Calculated properties

HSE06 hybrid DFT run on MoRh intermetallic in P2_1/m, No. 11, on the lattice of TaRh finished: theoretical band gap = 0.00 eV; vs experiment: unstrained MoRh (phase not stated): band gap = 0 eV (a metal, no gap)
HSE06 hybrid DFT run on baddeleyite-type NbNO finished: theoretical smallest direct gap = 2.869 eV; vs experiment: NbNO (P21/c): optical gap = 2.1 eV (at an unstated temperature, on a film)
DSH run on MgZnS2 in R3m, -4.5% biaxial strain in the (0001) plane, other dimensions held finished: theoretical smallest direct gap = 4.716 eV
r2SCAN meta-GGA run on cesium rubidium calcium phosphide CsRbCa2P2 in P4mm, No. 99 finished: mean electron mass = 0.30 m_e
SCAN run on VWSi2C4 in P3m1, No. 156 (remark: doubtful: it includes the strain energy of another functional's geometry) finished: energy of formation = 0.05 eV/atom
rev-vdW-DF2 run on Ca2HfZrSb2P2 in P2/m, No. 10 finished: theoretical band gap = 0.00 eV
DFT (PBEsol) run on VNbWC3 in I4mm finished: volume = 10.1 Å³/atom
HSE06 hybrid DFT run on MnFe2Al3 intermetallic in P4/mmm, No. 123, at 12 GPa finished: density of states within about 0.2 eV of the Fermi level = 0.302 states/eV per atom, spin polarisation near the Fermi level = -24.23 %
MACE-MPA-0 (machine-learned potential) run on Al6N2P2SbAs in P1, No. 1 finished: shear modulus (Hill average) = 38.02 GPa, Young's modulus (Hill average) = 99.91 GPa, Poisson's ratio (Hill average) = 0.314, longitudinal speed of sound in a polycrystal = 6.391 km/s, transverse speed of sound in a polycrystal = 3.328 km/s, elastic Debye temperature = 422.4 K
DFT (PBEsol) run on Cu2HgSnSTe3 in Cm, No. 8, at 4.5 GPa finished: theoretical band gap = 0.00 eV
DFT (PBEsol) run on rubidium indium gallium sulfide Rb2InGaS4 in P2/m, No. 10 finished: bulk modulus = 50 GPa
DFT (PBEsol) run on CoIr3Sb4Te4 in R3, No. 146 finished: volume = 21.3 Å³/atom